Computed values

With r2SCAN, we obtain for ZrS (P4/nmm) (+1% biaxial strain in the (100) plane) an average volume per atom of 18.2 Å3/atom. Experiment gives unstrained ZrS (P4/nmm) a volume of 19.88 Å³/atom (diffraction).
Calculations on ordered Sn$_{0.5}$Ge$_{0.5}$Se (P2$_{1}$/m) with PBE+SOC (remark: doubtful: it includes the strain energy of another functional's geometry) yield a ΔH$_{f}$ of -0.34 eV atom⁻¹.